Calculated properties

Li2GeTe3 [Cmc21] was studied in HSEsol, where its electronic permittivity equals 6.45, its lowest optical vibration at Γ equals 29 cm⁻¹ and its highest vibration at Γ, with the longitudinal shift equals 354 cm⁻¹.
Within r²SCAN0, grossite (Al4CaO7) is found to have an electronic permittivity of 2.54, a lowest optical vibration at Γ of 111 cm⁻¹ and a highest vibration at Γ, with the longitudinal shift of 1035 cm⁻¹.
W2SrO6 [C2/m, monoclinic] was studied in r²SCANh, where its electronic permittivity equals 4.45, its lowest optical vibration at Γ equals 112 cm⁻¹ and its highest vibration at Γ, with the longitudinal shift equals 822 cm⁻¹.
ilmenite-type LiAsO3 was studied in hybrid DFT (HSE06), where its electronic permittivity equals 3.19, its lowest optical vibration at Γ equals 209 cm⁻¹ and its highest vibration at Γ, with the longitudinal shift equals 801 cm⁻¹.
chalcopyrite-type ZnGeP2 was studied in r²SCANh, where its electronic permittivity equals 9.77, its lowest optical vibration at Γ equals 103 cm⁻¹ and its highest vibration at Γ, with the longitudinal shift equals 411 cm⁻¹. Experiment gives it an electronic permittivity of 10.07 (chalcopyrite).
perovskite GaDyO3 was studied in DFT (r2SCAN), where its electronic permittivity equals 4.21.
Within r²SCANh, BaSn3O4 [P-62c] is found to have an electronic permittivity of 5.25, a lowest optical vibration at Γ of 62 cm⁻¹ and a highest vibration at Γ, with the longitudinal shift of 647 cm⁻¹.
orthorhombic SiAs2 [Pbam, orthorhombic] was studied in DFT (r2SCAN), where its electronic permittivity equals 10.25.
MnCd3Te4 [Pmm2, orthorhombic] was studied in PBEsol+U, on the structure from r²SCAN, where its electronic permittivity equals 8.26.
Within r²SCANh, NbNaO2 [P63/mmc, hexagonal] is found to have an electronic permittivity of 7.59, a lowest optical vibration at Γ of 80 cm⁻¹ and a highest vibration at Γ, with the longitudinal shift of 719 cm⁻¹.
Within DFT (r2SCAN), AlScN2 [Pmc21, orthorhombic] is found to have an electronic permittivity of 5.37, a lowest optical vibration at Γ of 153 cm⁻¹ and a highest vibration at Γ, with the longitudinal shift of 862 cm⁻¹.
Within hybrid DFT (HSE06), Li2CaGeO4 [I-42m] is found to have an electronic permittivity of 3.00, a lowest optical vibration at Γ of 171 cm⁻¹ and a highest vibration at Γ, with the longitudinal shift of 830 cm⁻¹.
Within DFT (r2SCAN), Ga4Sb3As [I-42m, tetragonal] is found to have an electronic permittivity of 14.54. When GaAs0.25Sb0.75 (alloy) is measured, the electronic permittivity is 12.1 (film, 77 K, spectral thermal emittance).
W2Sr5N7 [P-1, triclinic] was studied in DFT (r2SCAN), where its electronic permittivity equals 5.09, its lowest optical vibration at Γ equals 71 cm⁻¹, its highest vibration at Γ, with the longitudinal shift equals 903 cm⁻¹, its lowest polar vibration equals 71 cm⁻¹ and its static birefringence equals 0.655.
gahnite (Al2ZnO4) was studied in DFT (r2SCAN), where its electronic permittivity equals 3.22, its lowest optical vibration at Γ equals 193 cm⁻¹ and its highest vibration at Γ, with the longitudinal shift equals 830 cm⁻¹.
BaO3 [Aea2, orthorhombic] was studied in PBE0, where its electronic permittivity equals 2.75, its lowest optical vibration at Γ equals 55 cm⁻¹ and its highest vibration at Γ, with the longitudinal shift equals 966 cm⁻¹.
Within r²SCANh, BiLaCaSrO6 [Pc, monoclinic] is found to have an electronic permittivity of 3.95, a lowest optical vibration at Γ of 71 cm⁻¹ and a highest vibration at Γ, with the longitudinal shift of 635 cm⁻¹.
Zn2CdMgS4 [Pc, monoclinic] was studied in r²SCANh, where its electronic permittivity equals 4.73, its lowest optical vibration at Γ equals 55 cm⁻¹ and its highest vibration at Γ, with the longitudinal shift equals 387 cm⁻¹.
Ti3Ge7O20 [Cmmm, orthorhombic] was studied in DFT (r2SCAN), where its electronic permittivity equals 4.89, its lowest optical vibration at Γ equals 85 cm⁻¹, its highest vibration at Γ, with the longitudinal shift equals 836 cm⁻¹ and its mean frequency of the polar vibrations equals 215 cm⁻¹.
Within r²SCANh, Sr3Sn2O7 [Cmcm] is found to have an electronic permittivity of 3.60, a lowest optical vibration at Γ of -53 cm⁻¹ and a highest vibration at Γ, with the longitudinal shift of 788 cm⁻¹.
Within HSE06, on the structure from r²SCAN+U, Magnéli phase V4O7 is found to have an electronic permittivity of 11.34.
Within DFT (r2SCAN), MgSiO3 [P-1, triclinic] is found to have an electronic permittivity of 2.77, a lowest optical vibration of 96 cm⁻¹, a highest vibration at Γ, with the longitudinal shift of 1174 cm⁻¹ and a polar coupling factor 1/ε∞ − 1/ε0 of 0.265. In experiments on MgSiO3 (Pbca), the electronic permittivity is 2.76 (along a, 60 K, polarised infrared reflectance).
Cu3LuS3 [R-3, rhombohedral] was studied in DFT (r2SCAN), where its electronic permittivity equals 8.67, its lowest optical vibration at Γ equals 75 cm⁻¹ and its highest vibration at Γ, with the longitudinal shift equals 332 cm⁻¹.
Within HSE06, on the structure from r²SCAN+U, SrV4O9 [P4/n] is found to have an electronic permittivity of 3.52.
Within DFT (r2SCAN), scheelite-type NdAsO4 is found to have an electronic permittivity of 3.70, a lowest optical vibration at Γ of 120 cm⁻¹, a highest vibration at Γ, with the longitudinal shift of 890 cm⁻¹ and a mean frequency of the polar vibrations of 189 cm⁻¹.
Within DFT (r2SCAN), Cs2SiB4O9 [C2] is found to have an electronic permittivity of 2.48, a lowest optical vibration at Γ of 43 cm⁻¹ and a highest vibration at Γ, with the longitudinal shift of 1472 cm⁻¹.
low-temperature WLa2O6 was studied in DFT (r2SCAN), where its electronic permittivity equals 4.71, its lowest optical vibration at Γ equals 39 cm⁻¹, its highest vibration at Γ, with the longitudinal shift equals 884 cm⁻¹ and its mean frequency of the polar vibrations equals 93 cm⁻¹.
Within DFT (r2SCAN), InSiSe3 [P-31m, trigonal] is found to have an electronic permittivity of 7.68.
AcSiSe3 [P21/c, monoclinic] was studied in DFT (r2SCAN), where its electronic permittivity equals 6.34.
Within r²SCAN0, M'-type TaDyO4 is found to have an electronic permittivity of 3.95, a lowest optical vibration at Γ of 113 cm⁻¹ and a highest vibration at Γ, with the longitudinal shift of 863 cm⁻¹. Experiment gives it an electronic permittivity of 4.66 (M'-type fergusonite, P2/a, ceramic, 300 K, infrared reflectivity fit).
ilmenite-type MgGeO3 [R-3] was studied in r²SCANh, where its electronic permittivity equals 3.28, its lowest optical vibration at Γ equals 209 cm⁻¹ and its highest vibration at Γ, with the longitudinal shift equals 774 cm⁻¹.
Within HSE06, on the structure from r²SCAN, MnAg2GeS4 [I-4, tetragonal] is found to have an electronic permittivity of 5.71.